Computed values

At the HSE level, Nb6CuAsP (space group P-6) (+2.4% biaxial strain in the (0001) plane, other dimensions held) shows a calculated band gap E<sub>g</sub> of 0.00 eV.
At the HSE level, Cu<sub>3</sub>SbS<sub>4</sub> (space group Amm2, #38) (Imm2-ordered) (remark: doubtful: a label or description may not fit the structure that was computed) shows a calculated band gap E<sub>g</sub> of 0.00 eV. Experiment gives Cu3SbS4 (I-42m) an optical gap of 0.9 eV (roughly, at room temperature, by diffuse reflectance, on a polycrystal).